Calculated properties

At the r²SCAN level, TaGe in #63 (remark: doubtful) shows a mean Fermi velocity of 3.865 10⁵ m/s.
In experiments on YSb (Fm-3m), the volume is 29.28 Å³/atom (diffraction). According to PBEsol, YSb in P63/mmc has a volume of 28.4 Å³/atom.
At the PET-OMat-S (machine-learned potential) level, TiNb2TaC4 in #25 shows a lowest optical phonon at the zone centre (negative if imaginary) of 108.0 cm⁻¹.
According to PET-OMAD-S (machine-learned potential), Ga4Al2As3P3 in P3m1 (remark: without LO-TO splitting) has a top optical phonon of 427 cm-1.
At the AM05 level, HfSn2 in #63 (ε_biax = -1.5% in the (001) plane) shows a calculated band gap of 0.00 eV.
At the r²SCAN0 level, CsNaCd2P2 in #164 shows a calculated band gap of 2.04 eV.
At the PBEsol level, RbLiZnF6 in #149 (ε_[0001] = +1.5%, uniaxial) (remark: without LO-TO splitting) shows a top optical phonon of 462 cm-1.
According to r²SCAN+D3(BJ)-ATM, Li2LaInO4 in #121 has a lowest optical phonon at the zone centre (negative if imaginary) of 158.0 cm⁻¹, a mean electronic relative permittivity of 4.017, a long-wavelength refractive index (mean over directions) of 2.004 and a birefringence (extraordinary less ordinary index) of 0.014.
At the r²SCAN+rVV10 level, CuNiGe3O8 in #8 (ε_biax = -1.5% in the (100) plane) shows a net moment of 0.23 μB/atom.
At the HSE06 level, CsZnBiF6 in #149 shows a calculated band gap of 5.89 eV.
At the PBEsol level, lithium hexafluorophosphate (LiPF6) in #225 (remark: without LO-TO splitting) shows a top optical phonon of 806 cm-1.
At the HISS level, LiTaS3 in #161 shows a calculated smallest direct gap of 1.966 eV.